| formula | space group | case | theory | remark | calculated lowest direct bandgap [eV] | observed |
|---|---|---|---|---|---|---|
| β-Sn3N4 | P63/m | - | DFT-PBE | doubtful: the gap is so narrow that the bands may be crossed or inverted | 0.052 | Sn3N4 (γ, spinel, Fd-3m): band gap 1.55 eV |
| Hg₂Zn₄Se₃Te₃ | P3m1, no. 156 | - | DFT-HSE06 | - | 0.279 | - |
| AlGaB₄N₆ | Pm, no. 6 | (001) biaxial strain, ε = -2% | DFT-PBEsol | - | 2.385 | - |
| PbSiO₃ | Pm-3m, no. 221 | (111) biaxial strain, ε = -0.8% | DFT-PBE | - | 3.261 | - |
| CsLiSO | P3m1, no. 156 | - | GW (G0W0@PBE) | - | 2.500 | - |
| Ba2LaPaO6 | Fm-3m | - | DFT-HSE06 | - | 4.941 | - |
| Ga₄AlP₅ | Imm2, no. 44 | -3.6% biaxial (001) strain at constant perpendicular cell length | revPBE+D3(BJ) | - | 1.761 | - |
| TlPbI3 | Pm-3m | at 2 GPa | GW (G0W0@PBE) | - | 1.167 | TlPbI3 (Cmcm) at ambient pressure: band gap 2.3 eV |
| MgCdZnO₃ | P3m1, no. 156 | - | HSE06@PBE | - | 1.638 | - |
| ZrTi₃O₈ | P2/m, no. 10 | (010) biaxial strain, ε = -3% | DFT-r2SCAN | - | 2.508 | - |
| YScTi2O7 | C2 | +1% uniaxial strain along [100] | DFT-PBEsol | - | 3.861 | - |
| ScSbSeTe₂ | P2₁/m, no. 11 | - | DFT-HSE06 | - | 1.560 | - |
| Y3TlZnP4 | P-43m | -1.6% uniaxial strain along [111] | DFT-PBE | - | 1.798 | - |
| Mg₂LaTe₃F | P-6m2, no. 187 | (0001) biaxial strain, ε = +0.8% | PBE0@PBE | - | 3.294 | - |
| InScAl2N4 | Pmm2 | - | PBE0 | - | 3.016 | - |
| Al₅InGa₂Sb₂As₆ | Pm, no. 6 | - | SCAN | - | 0.906 | - |
| Bi₄PO₄Cl | C2/m, no. 12 | - | DFT-HSE06 | - | 0.898 | - |
| Au2S3 | Fdd2 | - | DFT-r2SCAN | - | 0.286 | - |
| SnO₂ | - | free-standing 2D crystal | HSEsol | - | 4.870 | - |
| PCl3 | R-3 | at 1 GPa | r2SCAN+D3(BJ) | - | 4.210 | - |
| Ge₂NPO | Cc, no. 9 | - | DFT-PBEsol | - | 2.251 | - |
| 3R-GaSe | - | - | optB88-vdW | - | 0.504 | band gap 2.0 eV |
| ScGaAl2N4 | P3m1 | +1.5% biaxial strain in the (0001) plane, other dimensions held | GLLB-SC | - | 4.876 | - |
| ZrSiO₄ | Cmmm, no. 65 | - | B3LYP | - | 3.495 | - |